Crystal	Symmetry	System	Theory	Remark	Mean electron effective mass [electron masses]	lab value
CuInS2	P63/mmc	-	GGA-PBE	-	0.20	CuInS2 (I-42d): electron mass = 0.16 m_e
AsGa2P	P3m1	applied [11-20]–[1-100] shear of +3%	GGA-PBEsol	-	0.15	-
AlN3ScY	Amm2	-	GGA-PBE	-	0.30	-
Hf3O8Si	Immm	-	DFT-LDA	-	0.80	-
Cu2GaInO4	P2/m	-	GGA-PBE	-	0.48	-
GaP	R-3m	-	WC	-	0.26	GaP (zincblende, F-43m): electron mass = 0.35 m_e
CdO2Sn	P4mm	at 6 gigapascals	PBE+D3(BJ)	doubtful: the gap is so narrow that the bands may be inverted	0.67	-
Ga2Al3P3As2	Cm	-4.5% biaxial strain in the (100) plane, other dimensions held	GGA-PBE	-	0.33	-
GeMg2O6Sn	Cc	-	MS2	-	0.36	-
HfO4Si	Cmmm	at 3 gigapascals	r²SCAN	-	0.57	-
Al4TeSe2S	-	sheet	PBE+D3(BJ)	-	0.41	-
Ge5N8Si	I-4	-	LAK	-	0.28	-
Cd2S2SeZn	P3m1	-	GGA-PBE	-	0.11	-
GeO6Si2	C2	(001) in-plane biaxial strain of +3%, no out-of-plane cell relaxation	GGA-PBE	-	0.57	-
Ge3N8Si3	Pm	-2.4% isotropic strain within the (100) plane	GGA-PBE	-	0.38	-
In4MgO8Zn	F-43m	-	GGA-PBEsol	-	0.20	-
cubic O2Sn	Pa-3	-2% isotropic strain within the (111) plane	GGA-PBE	-	0.13	unstrained O2Sn (P42/mnm): electron mass = 0.3 m_e (density-of-states)
NaS2Yb	R-3m	lattice fixed to that of NaYbSe2	GGA-PBE	-	0.65	-
F7K2Mn2Rb	I4/mmm	+1.5% isotropic strain within the (001) plane	GGA-PBE	not the ground state	0.52	-
SSeSn	C2/m	-	rev-vdW-DF2	doubtful	0.32	-
MnO6Se2	P2_1/c	-	GGA-PBEsol	-	1.69	-
C4Cs4CuRh	P-3m1	-	GGA-PBEsol	doubtful	0.52	-
GeSi3	Cm	uniaxial strain ε = -0.75% along [100]	GGA-PBEsol	-	0.27	-
hexagonal BN	-	+2% isotropic strain within the (0001) plane	rev-vdW-DF2	-	0.52	-